Crystal; Symmetry; Case; observed; Functional; Remark; Result
WMo2Si6; C222; -1.5% biaxial strain in the (001) plane; -; DFT (PBEsol); -; "strain energy per atom 8.761 meV atom⁻¹; ⟨σ∥⟩ (tension positive) -7.259 GPa"
ZrN; P6₃/mmc, hexagonal; (112̄0) in-plane biaxial strain of -1.5%; unstrained ZrN (Fm-3m): volume = 11.99 Å³/atom (diffraction); WC; -; cell volume per atom 11.5 A^3/atom
InGeSbTe₄; I4̄m2, tetragonal; in the GaGeSbTe₄ lattice; -; DFT (PBEsol); -; "mean NN distance 2.890 Å; average of the 6 shortest interatomic distances from the In site 2.936 Å"
ZnMnHf; Ama2, orthorhombic; -; -; DFT (r2SCAN); -; calculated E_gap 0.00 eV
Ge2HfZrO6; P4/mmm; -; -; AM05; doubtful; electron effective mass 0.28 m_0
ReTaSe₄; P6̄m2, hexagonal; -; -; PBE+D3(BJ); -; cell volume per atom 20.3 A^3/atom
AuCl; I4/mmm; -; -; rev-vdW-DF2; -; cell volume per atom 21.4 A^3/atom
NbZrHfN₃; P3m1, trigonal; (0001) in-plane biaxial strain of +1.5%; -; DFT (PBE); -; cell volume per atom 11.8 A^3/atom
ZnMg₃O₄; R3̄m, rhombohedral; +0.5% uniaxial strain parallel to [112̄0]; -; rigid-ion Morse (force field); -; cell volume per atom 9.4 A^3/atom
Fe2PtNi; Pmm2; -1.5% biaxial strain in the (010) plane, other dimensions held; -; DFT (PBEsol); -; "mean NN distance 2.505 Å; minimum distance from Fe to its nearest neighbors 2.473 Å; d_max from Fe to its first coordination shell 2.630 Å"
CoAg; R-3m; at 9 GPa; -; DFT (PBE); -; "electronic DOS g(EF) 1.009 states/eV per atom; ⟨vF⟩ 3.576 10⁵ m/s; spin polarisation of the electronic states near the Fermi level -71.90 %; maximum local spin moment 1.752 Bohr magnetons"
Fe₂YSi₂; I4/mmm, tetragonal; -; -; PET-MAD-S 1.6 (machine-learned potential); -; B0 133 GPa
Cu2ZnSiS4; Pmn21; -2.4% biaxial strain in the (001) plane; -; PET-OMat-S (machine-learned potential); -; "strain energy per atom 10.83 meV atom⁻¹; ⟨σ∥⟩ (tension positive) -4.002 GPa"
SnGe₂Si₃N₈; Pm, monoclinic; (001) in-plane biaxial strain of +3.6%; -; GLLB-SC; doubtful; directionally averaged hole effective mass (harmonic mean) 1.864 m_0
Sn₂SrBa₃O₈; Amm2, orthorhombic; -; -; DFT (r2SCAN); -; electron effective mass 0.39 m_0
Zn₇MgO₈; C2/m, monoclinic; (001) in-plane biaxial strain of -0.5%; -; PET-OMAD-S (machine-learned potential); -; "strain energy per atom 0.434 meV atom⁻¹; ⟨σ∥⟩ (tension positive) -1.425 GPa"
Ti₄C₃; R3̄m, rhombohedral; (101̄0) in-plane biaxial strain of +3%; -; DFT (PBEsol); -; out-of-plane strain ε⊥ for the (101̄0) orientation -4.364 %
In₃Ag₅Cu₂; Pm, monoclinic; (001) in-plane biaxial strain of -1.5%; -; DFT (PBE); -; "density of electronic states g(E) within roughly 0.2 eV on either side of the Fermi level 0.337 states/eV per atom; strain energy per atom 2.187 meV atom⁻¹; ⟨σ∥⟩ (tension positive) -1.305 GPa"
CdMg₅O₆; C2/m, monoclinic; (001) in-plane biaxial strain of +0.75%; -; DFT (PBEsol); -; "a 15.99 Å; unit-cell parameter b 3.061 Å; lattice parameter c 5.273 Å; calculated density 4.508 g/cm3; mean NN distance 2.119 Å; minimum distance from Cd to its nearest neighbors 2.266 Å"
ilmenite-type MnGeO₃; -; -; MnGeO3 (Pbca): volume = 12.20 Å³/atom (diffraction); DFT (r2SCAN); -; cell volume per atom 10.4 A^3/atom
Fe5Co3; Im-3m; -1.5% biaxial strain in the (111) plane; -; EAM (force field); -; cell volume per atom 11.2 A^3/atom
Al₄Se₃S; P3m1, trigonal; (0001)-plane biaxial strain: +2.4%, cell clamped out of plane; -; MACE-MPA-0+D3(BJ) (machine-learned potential); -; "strain energy per atom 10.03 meV atom⁻¹; ⟨σ∥⟩ (tension positive) 2.526 GPa"
cotunnite-type BaH₂; -; -; -; DFT (PBEsol); -; calculated lowest direct band-gap energy E_dir 3.138 eV
LiBaTiBiO6; F-43m; at 12 GPa; -; revPBE; doubtful; directionally averaged hole effective mass (harmonic mean) 1.309 m_0